DFT results

Formula  Space group  Case  Functional  Remark  Total magnetic moment per atom [μ_B/atom]  lab value
Fe<sub>3</sub>N<sub>2</sub>  I4/mmm  FM spin arrangement  MS-B86bl  -  1.56  -
Ni<sub>3</sub>Co<sub>4</sub>Ag  P3m1  (0001) in-plane biaxial strain of -2.25%, no out-of-plane cell relaxation  HSEsol  doubtful: the cells may be in different spin or electronic states, so their differences needn't come from the stated change  1.27  -
VI<sub>3</sub>  C2/m  -  rVV10  -  0.50  VI3 (R-3): saturation moment per atom 0.3 μB (magnetization)
tetragonal Rb₂MoOCl₅  I4mm, #107  in the Cs₂MoOCl₅ lattice  PBEsol  -  0.11  -